Simulation summary

GW (G0W0@r2SCAN) predicts that BaCuBiS3 in P21/m (+1.5% uniaxial strain along [010], other dimensions held) has a computed band gap of 1.38 eV.

vdW-DF2 gives bcc magnesium metal a density of states N(E) averaged over approximately E_F ± 0.2 eV of 0.417 states/eV per atom, a Fermi velocity averaged over the Fermi surface of 11.75 10⁵ m/s, a single-crystal elastic constant C11 of 26.67 GPa, a single-crystal elastic constant C12 of 33.63 GPa and a single-crystal elastic constant C44 of 30.14 GPa.

hybrid DFT (HSE06) predicts that monoclinic Mn2IrO4 in P2/m has a net magnetic moment μ of 1.29 μB per atom.

DFT (r2SCAN) gives rhombohedral TiVMo2O6 in R3 (-1% uniaxial deformation along [0001]) (remark: doubtful) a spin polarization P close to the Fermi level of -18.32 %, a largest atomic spin magnetic moment of 1.435 Bohr magnetons and a strain energy E_s of -2.815 meV atom⁻¹.

LAK gives monoclinic KH2PO3S in Cm (+3% (001) biaxial strain) a volume of 14.7 Å³/atom. When unstrained KH2PO3S (Cm) is measured, the volume is 14.40 Å³/atom (293 K, diffraction).

MACE-MPA-0 (machine-learned potential) predicts that cubic Mg2Sc6O in Fm-3m has an isotropic shear modulus μ (Hill approximation) of 31.41 GPa, an aggregate Young's modulus Y (VRH) of 82.13 GPa, a single-crystal elastic constant C11 of 86.48 GPa, a single-crystal elastic constant C12 of 63.25 GPa, a single-crystal elastic constant C44 of 59.53 GPa and a polycrystalline Poisson's ratio ν (Hill average) of 0.307.

PET-OMat-S (machine-learned potential) gives rhombohedral In2Ga5P6Sb in R3m a volume of 23.6 Å³/atom.

r2SCAN+D3(BJ) gives trigonal TiSn3S2Se4Te2 in P3m1 a formation energy from the elements of -0.32 eV per atom.

DFT (PBEsol) predicts that tetragonal TiAlCo2 in P4/mmm has a density of states N(E) averaged over approximately E_F ± 0.2 eV of 0.673 states/eV per atom, a Fermi velocity averaged over the Fermi surface of 2.739 10⁵ m/s, a spin polarization P close to the Fermi level of 15.99 %, an isotropic shear modulus μ (Hill approximation) of 93.45 GPa, an aggregate Young's modulus Y (VRH) of 241.4 GPa and a single-crystal elastic constant C11 of 333.5 GPa.

r2SCAN+D3(BJ) gives tetragonal TaNbTe in P4mm a volume of 21.3 Å³/atom.

GFN1-xTB (tight binding) gives orthorhombic GaAlPAs in Pmm2 (+1.5% (100) biaxial strain) a strain energy E_s of 3.956 meV atom⁻¹ and an average in-plane stress (tensile positive) of 1.860 GPa.

DFT (PBEsol) predicts that tetragonal NbSbTe in P4/nmm has a formation energy from the elements of -0.03 eV per atom.

DFT (r2SCAN) predicts that Zr2V2Ge3 in C2/m has a density of states N(E) averaged over approximately E_F ± 0.2 eV of 0.475 states/eV per atom.

BLYP gives Rh2Cu7 in P-31m (remark: doubtful: it includes the strain energy of another functional's geometry) a formation energy from the elements of 0.06 eV per atom.

PBEsol+U gives tetragonal PrAgAl3 in I4mm (remark: doubtful: the cell isn't fully relaxed) a volume of 20.0 Å³/atom.

hybrid DFT (HSE06) predicts that monoclinic K2LaSbTe3S in Pm has a formation energy from the elements of -1.20 eV per atom.

hybrid DFT (HSE06) gives tetragonal Ru2NiPdSi2 in P4/mmm a formation energy from the elements of -0.39 eV per atom.

DFT (PBEsol) predicts that orthorhombic InAl2P2Sb in Imm2 has a formation energy from the elements of -0.28 eV per atom.

DFT (r2SCAN) gives tetragonal Rh4Ir2In2BC in I4/mmm a density ρ of 12.55 g/cm³, a mean nearest-neighbour distance of 2.209 Å, a lattice parameter along the a axis of 5.835 Å, a lattice parameter c of 8.148 Å and an average of the 2 shortest interatomic distances from the Ir site of 2.037 Å.

GLLB-SC gives Ga7AlTe2Se6 in P3m1 (-1% uniaxial strain along [1-100]) a m_e* of 0.44 mₑ.

hybrid DFT (HSE06) predicts that AuCu8 in I4/mmm has a computed band gap of 0.00 eV.

DFT (r2SCAN) predicts that monoclinic Cd2HgZnS4 in Pm (-1.5% (001) biaxial strain) has a volume of 23.7 Å³/atom.

hybrid DFT (HSE06) predicts that rhombohedral GaAl6Sb4As3 in R3m (+3% (0001) biaxial strain) has a computed band gap of 0.82 eV.

DFT (PBEsol) gives Ti in Pm-3n a computed band gap of 0.00 eV. As measured, Ti (P63/mmc) has a band gap of 0 eV (a metal, no gap).